Calculated properties

According to PBE+D3(BJ), 1T-SnSe2 (space group P-3m1) (-3% uniaxial strain along [1-100]) has a mean transverse strain of 0.957 %.
According to DFT (PBE), KLuS2 (space group R-3m) has a volume of 25.2 Å³ per atom. When KLuS2 (R-3m) is measured, the volume is 24.61 Å³/atom (301 K, diffraction).
According to RPBE, Co3S4 (space group Fd-3m) (+0.8% uniaxial strain along [001]) has a density of states within about 0.4 eV of the Fermi level of 0.736 states/eV per atom, an energy relative to the unstrained cell of 0.358 meV/atom and a uniaxial stress, positive in tension of 0.983 GPa.
At the rev-vdW-DF2 level, ordered W₀.₅Mo₀.₅SeTe (space group P3m1, trigonal) shows a lattice constant a of 3.418 Å, a lattice constant c of 13.59 Å, a density of 8.369 g/cm³, a mean distance to the nearest neighbour of 2.613 Å, a shortest distance from Se to its first shell of neighbours of 2.556 Å and a longest distance from Se to its first shell of neighbours of 2.562 Å.